Compound, Theory, Volume [Å³/atom], experimental value
Ni2In-type MnPtGa, r2SCAN, 15.1, volume 15.08 Å³/atom (diffraction)